Calculations on the V_Zr⁰ defect (site 1 of 4) in Hf3Zr4CN6 (P1) (28-atom cell, from the pure elements) with PET-MAD-S 1.6 (machine-learned potential) yield a formation energy of 3.2 eV.
With LAK, we obtain for tetragonal SiS2 (I-42d) an onset of strong absorption (10 per μm) of 4.568 eV, a reflectance at 589 nm of 16.28 %, a refractive index at 589 nm of 2.353, an extinction coefficient at 589 nm of 0.000, a refractive index at 193 nm of 2.920 and an extinction coefficient at 193 nm of 1.822.
Calculations on a neutral Mo-on-Zr antisite in ZrMo2N3 (P63/mcm) (36-atom cell, from the pure elements) with GGA-PBEsol yield a formation energy of 1.7 eV.
Calculations on UPt(001) surface (Cmcm) (9.9 Å film) with BEEF-vdW (remark: doubtful: it includes the strain energy of another functional's geometry) yield a surface energy of 1.3 J/m2.
In experiments on CaWO4 (I41/a), the volume is 13.03 Å³/atom (diffraction). Calculations on calcium wolframate (I4_1/a) with MACE-MPA-0 (machine-learned potential) yield a volume of 14 Å³/atom.
With GGA-PBEsol, we obtain for the Sb_Se defect in Ag2CdSiS3Se (Cm) (1 in 4) a substitution energy of 1.7 eV.
With HSE06, we obtain for the V_Pd⁰ defect (14-fold site) in Pd5Cu5B2 (F-43m) (24-atom cell) a density of states within about 0.4 eV of the Fermi level of 0.227 states/eV per atom.
With LDA (VWN), we obtain for Fr3OI(10-10) surface (P6_3/mmc) (7.0 Å film) (remark: doubtful: it includes the strain energy of another functional's geometry) a surface energy of 0.1 J/m2.
Calculations on LuCuAs2(100) surface (P4/nmm) (5.7 Å film) with r²SCAN yield a surface energy of 1.3 J/m2.
With r²SCAN, we obtain for Mg3Hf3Zr(0001) surface (P6_3/m) (7.4 Å film) a mean distance to the nearest neighbour of 3.041 Å, a distance between the film's outermost nuclei of 5.195 Å and a shortest distance between two atoms of 2.940 Å.
Calculations on Ti4NiCu (P4/mmm) with HSE06 yield a theoretical band gap of 0.0 eV.
With GGA-PBEsol, we obtain for gallium orthotantalate (Pna2_1) a volume of 11 Å³/atom.
With HISS, we obtain for the As_Ge defect in a sheet of GeSbTe3 (14.3% As) a density of states within about 0.4 eV of the Fermi level of 0.409 states/eV per atom.
With r2SCAN+D3(BJ)-ATM, we obtain for Sr2Pt2In(100) surface (C2/c) (9.9 Å film) a work function of 2.8 eV.
Calculations on the Zn_i⁰ defect in Hg2Zn3S4Se (I-4m2) (30-atom cell, from the pure elements) with GGA-PBEsol yield a formation energy of 1.8 eV.
Calculations on Pd2CuAgBr12 (C2/m) with vdW-DF2 (remark: doubtful: it includes the strain energy of another functional's geometry) yield an energy of mixing from PdCuBr6 and PdAgBr6 in the C2/m structure of 1.097 meV/atom.
Calculations on a neutral O vacancy (site 2 of 2) in Ti6C2NO3 (C2/m) (36-atom cell) with r²SCAN yield a mean outward shift of the defect site's first shell of neighbours of -0.001 Å and a largest shift of a host atom of 0.061 Å.
With vdW-DF-cx, we obtain for the (10-10) surface of La6IrSn2 (P-62m) (14.7 Å film) (remark: doubtful: it includes the strain energy of another functional's geometry) a surface energy of 1.1 J/m2.
With LDA, we obtain for La4H3F9 (Cm) (remark: doubtful: it includes the strain energy of another functional's geometry) a formation energy of -3.4 eV/atom.
With rVV10, we obtain for the As_S defect (site 2 of 8) in Hf4ZrS8Te2 (P3m1) (1 in 24) a substitution energy of 2.8 eV.
With r²SCAN, we obtain for a neutral F interstitial in TlFeF6 (R-3) (32-atom cell) a net spin moment of the cell of 19 μB and a largest spin moment on one atom of 4.263 μB.
With HSE06, we obtain for Sc2BiSe(10-10) surface (R-3m) (5.7 Å film) a work function of 3.5 eV.
With rVV10, we obtain for a neutral Li interstitial in AlBr4 (P-1) (30-atom cell, from the pure elements) a formation energy of -2.0 eV.
Calculations on zirconium trialuminide (C2/m) with rev-vdW-DF2 yield a density of states within about 0.4 eV of the Fermi level of 0.260 states/eV per atom.